Calculated properties

ordered ZnSn$_{0.5}$Si$_{0.5}$N$_2$ in Pc was studied in r²SCAN+rVV10, where its magnetic moment equals 0.00 μB per atom.
Within r²SCAN, Ti$_5$In$_2$Sb in I4/mmm is found to have an elongation of the Wulff shape of 1.16, an equilibrium crystal shape (ECS) flatness of 1, a ⟨γ⟩_Wulff of 1.459 J m-2, a ΔE$_f$ (5 nm particle) of -0.129 eV/atom and a Wulff shape sphericity Ψ of 0.92.
Within r²SCAN, the (211) surface plane of Cr3Si-type Nb$_3$Pt is found to have a workfunction of 4.00 eV.
3R-copper aluminum oxide was studied in HSE06, where its cell volume per atom equals 10.0 Å^3/atom. Experiment gives it a volume of 10.04 Å³/atom (diffraction).
Ti2FeIrSb2 in I-42d was studied in r²SCAN, where its E$_f$ equals -0.63 eV/atom.
Mn$_2$Pd$_3$ in Cmmm was studied in r²SCAN, where its cell volume per atom equals 14.8 Å^3/atom.
Within r²SCAN, Ag$_4$Ge in I4/m is found to have a magnetic moment of 0.00 μB per atom.
Bi$_{24}$TcSb$_7$Se$_{48}$ in Cm was studied in r²SCAN+rVV10 (remark: the magnetic order is undecided), where its magnetic moment equals 0.03 μB per atom.